With r2SCAN+D3, we obtain for half-Heusler NiSnZr (space group F-43m) an enthalpy of formation of -0.77 eV/atom.
With B3LYP, we obtain for AsPr (space group Fm-3m) an enthalpy of formation of -1.75 eV/atom. Experiment gives it a formation enthalpy of -73.4 kcal/mol (NaCl structure).
With HSEsol, we obtain for HgTe (space group F-43m) an enthalpy of formation of -0.27 eV/atom. Experiment gives HgTe (F-43m) a formation enthalpy of -7.6 kcal/mol (298 K).
With PBEsol, we obtain for cubic Laves phase LaRu₂ an enthalpy of formation of -0.06 eV/atom.
With PBE+D3, we obtain for inverse spinel CoGa₂O₄ (space group Imma) (remark: D3 may have made this false) an enthalpy of formation of -1.53 eV/atom.
Calculations on GaY (space group Cmcm) with vdW-DF2 yield an enthalpy of formation of -0.56 eV/atom. When it is measured, the formation enthalpy is -140 kJ/mol (powder, high-temperature direct synthesis calorimetry).
Calculations on EuGeK₂Se₅ (space group P2₁/c) with r2SCAN+rVV10 yield an enthalpy of formation of -1.21 eV/atom.
With r2SCAN+D3, we obtain for monoclinic CaO₆Sr₂W an enthalpy of formation of -3.11 eV/atom.
Calculations on CsCl-type LuPd (space group Pm-3m) with r2SCAN yield an enthalpy of formation of -0.94 eV/atom.
Calculations on MoPt2-type VPt2 (space group Immm) with PBE yield an enthalpy of formation of -0.56 eV/atom. When VPt2 (Immm) is measured, the formation enthalpy is -111.6 kJ/mol (direct synthesis calorimetry at 1473 K).
With PET-OMATPES (a learned potential that was trained on r2SCAN), at its own relaxed structure and not DFT's, we obtain for L21 AlPd₂Zr an enthalpy of formation of -0.84 eV/atom.
Calculations on brucite H₂MgO₂ (space group P-3m1) with r2SCANh yield an enthalpy of formation of -1.89 eV/atom. Experimentally, H2MgO2 (P-3m1) has a formation enthalpy of -924.54 kJ/mol (298.15 K).
With PBEsol, we obtain for Cr5Ge3 (space group I4/mcm) an enthalpy of formation of -0.04 eV/atom.
Calculations on AuHf (space group P4/nmm) with PET-OMat (a learned potential that was trained on PBE), at its own relaxed structure and not DFT's yield an enthalpy of formation of -0.58 eV/atom.
Calculations on cryolite-type F₆K₃Y (space group P2₁/c) with rVV10 yield an enthalpy of formation of -3.48 eV/atom.
With PBEsol, we obtain for Ca3ZrSi2O9 (space group P21/c) an enthalpy of formation of -3.21 eV/atom.
With HSE06, we obtain for Ba4Au3Ge20 (space group Pm-3n) an enthalpy of formation of -0.34 eV/atom.
With MS2, we obtain for seligmannite AsCuPbS₃ an enthalpy of formation of -0.30 eV/atom.
Calculations on P₂Se₅ (space group P2₁/c) with vdW-DF3-opt2 yield an enthalpy of formation of 0.02 eV/atom.
With r2SCAN, we obtain for α-B₆O an enthalpy of formation of -0.75 eV/atom.
Calculations on CaOSZn (space group P6₃mc) with optB88-vdW yield an enthalpy of formation of -2.08 eV/atom.
With LAK, we obtain for CdCsDySe₃ (space group Cmcm) an enthalpy of formation of -1.56 eV/atom.
Calculations on Bi₄GeTe₇ (space group P-3m1) with AM05 yield an enthalpy of formation of -0.20 eV/atom. In experiments on it, the formation enthalpy is -191 kJ/mol.
With HSE06, we obtain for orthorhombic GaLiS₂ an enthalpy of formation of -1.16 eV/atom.